DFT results

* Ti₁₁Zr₂Hf₂Cs₈GeO₃₅Te (P1): HSE06 calculated least direct gap 3.43 eV
* ZrMgGd₂O₆ (Ibca): HSE06 calculated least direct gap 5.17 eV, density 6.31 g/cm³, energy above competing phases 105 meV/atom
* HfAl₂O₅ (Cmcm): HSE06 calculated least direct gap 6.82 eV
* Ga₂InTe₃ (C2/m): HSE06 calculated least direct gap 1.50 eV, calculated band gap with spin-orbit coupling 1.44 eV
* calcium thorium phosphate (Pnma): HSE06 calculated least direct gap 7.21 eV, density 4.85 g/cm³, energy above competing phases 10 meV/atom; vs measured: CaTh(PO4)2 (brabantite, P21/c): density 5.28 g/cm³ (single crystal)
* cupric bisulfate (P2₁/c): r2SCAN+U+rVV10 calculated least direct gap 2.40 eV
* InYTe₂ (R3̄m): HSE06 calculated least direct gap 1.24 eV, calculated band gap with spin-orbit coupling 0.16 eV
* Ta₅BiAg₅LiCs₁₂Te₂₀Se₄ (F222): HSE06 calculated least direct gap 1.16 eV, calculated band gap with spin-orbit coupling 1.10 eV
* BeGaAlO4 (Imma): HSE06 calculated least direct gap 6.81 eV, calculated band gap with spin-orbit coupling 6.80 eV
* BeCu₂GeS₄ (I4̄2m): r2SCAN+rVV10 calculated least direct gap 0.78 eV
* MgLi₂C₃ (P4̄n2): HSE06 calculated least direct gap 2.97 eV
* Pb₂Si₁₅O₃₂ (P1): HSE06 calculated least direct gap 5.32 eV, calculated band gap with spin-orbit coupling 5.07 eV
* Al₆Mg₄O₁₂Se (I4̄3m): HSE06 calculated least direct gap 5.05 eV
* CrCuK₂F₆ (Fm3̄m): HSE06 calculated least direct gap 3.25 eV, density 3.61 g/cm³, energy above competing phases 50 meV/atom
* BeO (R3m): HSE06 calculated least direct gap 9.56 eV; vs measured: BeO (wurtzite, P63mc): band gap 10.6 eV
* caesium tetrachloromercurate (Pnma): HSE06 calculated least direct gap 4.23 eV, calculated band gap with spin-orbit coupling 4.22 eV
* DyLuCu2O4 (R-3m): HSE06 (remark: 4f levels left out) calculated least direct gap 4.05 eV
* B₂TeF₆ (P3₁): HSE06 calculated least direct gap 2.79 eV
* PdAlGe2Ir2Te3 (P21/c): HSE06 calculated least direct gap 0.97 eV
* CoCuLa₂O₆ (P2₁/c): HSE06 calculated least direct gap 1.63 eV, calculated band gap with spin-orbit coupling 1.55 eV
* BiGe₇O₁₅F (P1), non-spin-polarized: HSE06 calculated least direct gap 5.16 eV, density 3.89 g/cm³
* Mg2CdZnTe4 (P-42m): HSE06 calculated least direct gap 2.45 eV, calculated band gap with spin-orbit coupling 2.17 eV
* PdBa₂O₃ (Immm): HSE06 calculated least direct gap 2.18 eV, density 6.83 g/cm³, energy above competing phases -40 meV/atom
* tetragonal thallium indium selenide (I4/mcm): HSE06 calculated least direct gap 1.11 eV, calculated band gap with spin-orbit coupling 0.90 eV; vs measured: smallest direct gap 1.36 eV (TlSe type, single crystal, forbidden direct transition, extrapolated to zero pressure, optical absorption), band gap 1.22 eV (single crystal, 300 K, indirect)